First-principles data

PBE+D3(BJ) predicts that NbW2ReSe8 in P3m1 (+3% shear strain between [11-20] and [1-100]) has a net magnetic moment of 0.04 μB per atom.

PBEsol gives La$_3$TiAl$_2$O$_9$ in Cmmm, No. 65 (+1.6% (001) biaxial strain, out-of-plane dimension fixed) a net magnetic moment of 0.06 μB per atom.

r2SCAN gives MnNi$_2$Co in P3m1, No. 156 a net magnetic moment of 1.54 μB per atom.

PBE+U gives Mg3CoF8 in Cmmm a net magnetic moment of 0.25 μB per atom.

LDA predicts that MnAsTe3 in C2/m has a net magnetic moment of 0.00 μB per atom.

PBEsol predicts that Zr$_2$Fe$_3$Ge in P6$_3$/mmc, No. 194 (alternating spin-up and spin-down (0001) planes) has a net magnetic moment of 0.00 μB per atom.

PBE gives MnCoC$_2$O$_6$ in R-3, No. 148 a net magnetic moment of 0.20 μB per atom.

PBE predicts that shandite Co$_3$Sn$_2$S$_2$ ((10-10) plane strained biaxially by +1.5%) has a net magnetic moment of 0.14 μB per atom. In the lab, unstrained Co3Sn2S2 (shandite, R-3m) shows a saturation moment per atom of 0.12 μB (single crystal, 5 K, VSM hysteresis loop with fit).